Calculated properties

With HSE06+D3(BJ), we obtain for HfPt3S8 in P-3m1 ((0001) biaxial strain, ε = -3%) a calculated bandgap energy of 0.62 eV.
Calculations on Zr2Ti2Se7S in Cm with HSEsol yield a calculated bandgap energy of 0.38 eV.
Calculations on Fr2Cs3NaH6 in Cm with DFT-HSE06 yield a calculated bandgap energy of 2.94 eV.
Calculations on gamma-Si3N4 in Fd-3m with vdW-DF-C09 yield a calculated bandgap energy of 3.35 eV. Measurements on Si3N4 (Fd-3m) find a band gap of 5.05 eV.
With DFT-HSE06, we obtain for PbSbO2F in P2_1/m a calculated bandgap energy of 3.57 eV.
Calculations on Y2SiBr2 in R-3m with rVV10 (remark: doubtful: the gap is so narrow that the bands may be crossed or inverted) yield a calculated bandgap energy of 0.08 eV.
Calculations on Ta2AuSi in P4/mmm with HSEsol yield a calculated bandgap energy of 0.00 eV.
Calculations on antifluorite Mg2Si with DFT-HSE06 yield a calculated bandgap energy of 0.57 eV. Measurements on Mg2Si (Fm-3m) find a band gap of 0.77 eV (antifluorite, 0 K, indirect).
Calculations on Ti6N in P-31m ((0001) biaxial strain, ε = +1.5%) with DFT-HSE06 yield a calculated bandgap energy of 0.00 eV.
With DFT-PBEsol, we obtain for Ga5P3As2 in C2 a calculated bandgap energy of 1.23 eV. In experiments on GaAs0.4P0.6 (alloy, F-43m), the band gap is 2.1 eV (300 K).
With DFT (LDA), we obtain for NaLiBaSnO4 in I-4 a calculated bandgap energy of 2.61 eV.
With DFT-HSE06, we obtain for LuSnO2 in C2/m a calculated bandgap energy of 0.00 eV.
Calculations on InGa5As6 in P31m (ε_[11-20] = +3%, uniaxial) with DFT-r2SCAN yield a calculated bandgap energy of 0.45 eV.
Calculations on CaTiF6 in Fm-3m with TM yield a calculated bandgap energy of 4.84 eV.
Calculations on Hf2SnSe4Te2 in C2/m with optPBE-vdW yield a calculated bandgap energy of 0.00 eV.
With DFT-r2SCAN, we obtain for SrHfO3 in Cmcm ((010) biaxial strain, ε = -1.5%) (remark: doubtful: two programs disagree under PBEsol) a calculated bandgap energy of 4.68 eV. In the lab, unstrained SrHfO3 (cubic perovskite, Pm-3m) shows a band gap of 6.1 eV.